When negative charge carriers (e⁻) in Mg4P6N12S (I-43m) is calculated with r2SCAN with spin–orbit coupling, the maximum PF/τ at 900 K with a Seebeck coefficient of at least 100 μV/K in magnitude is 13 ×10¹⁰ W/(m K² s).

We ran HSE06 with spin–orbit coupling on SbAsTe3 (C2/m) and found that its intrinsic Seebeck coefficient at 300 K is 109 μV/K, its intrinsic Seebeck coefficient at 600 K is -43 μV/K and its intrinsic Seebeck coefficient at 900 K is -83 μV/K.

We ran DFT-r2SCAN on MgAlON (Pca21) (absolute temperature 600 K) and found that its grain-interior phonon thermal conductivity parallel to a at 100 nm grain size is 20 W m-1 K-1, its grain-interior phonon thermal conductivity parallel to b at 100 nm grain size is 17 W m-1 K-1 and its lattice contribution to the thermal conductivity along c within one grain of size 100 nm is 24 W m-1 K-1.

When BiCrTiO6 (P42nm) (absolute temperature 600 K) is calculated with r2SCAN+U, the third-order force as a percentage of the second-order force for classical thermal displacements is 20, the four-phonon scattering as a percentage of all scattering of heat-carrying phonons is 8 and the tunnelling contribution as a percentage of thermal conductivity is 15.

When Li2VF6 (P42/mnm) (at 300 K) is calculated with r2SCAN+U, the frequency ω at which the normalized cumulative κL of 100 nm grains reaches 50% is 91 1/cm and the frequency ω at which the normalized cumulative κL of 100 nm grains reaches 90% is 292 1/cm.

When mobile holes (h⁺) in Ag2CdSnS4 (Pm) is calculated with r2SCAN with spin–orbit coupling (remark: The undoped crystal's own electrons and holes change the coefficient by 10 μV/K or more up to 10²⁰ per cm³ at 300 K, up to 10²⁰ at 600 K and up to 10²⁰ at 900 K, and the second set's often at heavier doping and lower temperature too. Those values, of which some even have their sign reversed, hang on the gap, and on giving electrons and holes the same relaxation time. r2SCAN can close a real gap. HSE06 gives these bands a gap of 0.41 eV), the Seebeck coefficient (1e+18 cm⁻³ doping, 900 K) is -49 μV/K, the Seebeck coefficient (1e+19 cm⁻³ doping, 900 K) is -40 μV/K, the Seebeck coefficient (1e+20 cm⁻³ doping, 900 K) is 58 μV/K and the Seebeck coefficient (1e+21 cm⁻³ doping, 900 K) is 131 μV/K.

We ran DFT-r2SCAN on AgMgP2O7 (C2) (at 600 K) and found that its median mean free path of heat carriers is 5.5 nm, its median group velocity of heat-carrying phonons is 3.2 km s⁻¹ and its thermal-conductivity-weighted median phonon lifetime is 1.7 ps.

We ran r2SCAN with spin–orbit coupling on negative charge carriers (e⁻) in KBiO2 (C2/c) and found that its maximum PF/τ at 300 K is 3.9 ×10¹⁰ W/(m K² s), its maximum PF/τ at 600 K is 10 ×10¹⁰ W/(m K² s) and its maximum PF/τ at 900 K is 18 ×10¹⁰ W/(m K² s).

We ran r2SCAN with spin–orbit coupling on K2NaInAs2 (Ibam) (remark: The undoped crystal's own electrons and holes change the coefficient by 10 μV/K or more up to 10¹⁸ per cm³ at 900 K, and the second set's often at heavier doping and lower temperature too. Those values hang on the gap, and on giving electrons and holes the same relaxation time. r2SCAN usually makes a gap too narrow. HSE06 gives these bands a gap of 1.37 eV) and found that its intrinsic Seebeck coefficient at 900 K is -591 μV/K.

We ran r2SCAN+U on Sr6InCr(BO3)6 (R-3) and found that its rms vibrational amplitude of strontium in the c direction at 298 K is 0.080 Å, its r.m.s. amplitude of thermal vibration of Sr transverse to the c-axis at T = 298 K is 0.082 Å, its rms vibrational amplitude of indium in the c direction at 298 K is 0.065 Å, its r.m.s. amplitude of thermal vibration of In transverse to the c-axis at T = 298 K is 0.070 Å, its rms vibrational amplitude of chromium in the c direction at 298 K is 0.058 Å and its r.m.s. amplitude of thermal vibration of Cr transverse to the c-axis at T = 298 K is 0.066 Å.

When AgMn2SnSe4 (I-42m) is calculated with r2SCAN+rVV10 (remark: has imaginary modes; may be too low, without LO-TO splitting), the maximum phonon frequency is 221 1/cm.

We ran r2SCAN with spin–orbit coupling on negative charge carriers (e⁻) in Ge(PO4)F (Pnma) and found that its Seebeck coefficient (1e+18 cm⁻³ doping, 600 K) is -499 μV/K, its Seebeck coefficient (1e+19 cm⁻³ doping, 600 K) is -303 μV/K and its Seebeck coefficient (1e+20 cm⁻³ doping, 600 K) is -128 μV/K.

When BaSnV2O8 (P-3) is calculated with DFT-r2SCAN, the rms vibrational amplitude of oxygen in the c direction at 298 K is 0.128 Å and the r.m.s. amplitude of thermal vibration of O transverse to the c-axis at T = 298 K is 0.131 Å.

When mobile holes (h⁺) in BaCaMgP2 (Cmc21) is calculated with HSE06 with spin–orbit coupling, the Seebeck coefficient (1e+18 cm⁻³ doping, 300 K) is 435 μV/K, the Seebeck coefficient (1e+19 cm⁻³ doping, 300 K) is 243 μV/K, the Seebeck coefficient (1e+20 cm⁻³ doping, 300 K) is 98 μV/K and the Seebeck coefficient (1e+21 cm⁻³ doping, 300 K) is 29 μV/K.

We ran DFT-r2SCAN on GeNb2O6 (Cc) (absolute temperature 600 K) and found that its third-order force as a percentage of the second-order force for classical thermal displacements is 20, its four-phonon scattering as a percentage of all scattering of heat-carrying phonons is 9 and its tunnelling contribution as a percentage of thermal conductivity is 32.

We ran r2SCAN+rVV10 on MoTe2 (P-6m2) (remark: without LO-TO splitting) and found that its highest-frequency Γ mode without LO–TO splitting is 294 1/cm. When MoTe2 (P63/mmc) is measured, the highest zone-centre phonon is 290 cm⁻¹ (micro-Raman).